Calculated properties

Crystal & Symmetry & Theory & Volume [Å³/atom] & experiment \\
\hline
In4Pt2Zr5 & Pnma & DFT (r2SCAN) & 20.9 & - \\
diindium triselenide & P31m & r²SCAN+rVV10 & 26.9 & In2Se3 (R-3m): volume = 27.85 Å³/atom (diffraction) \\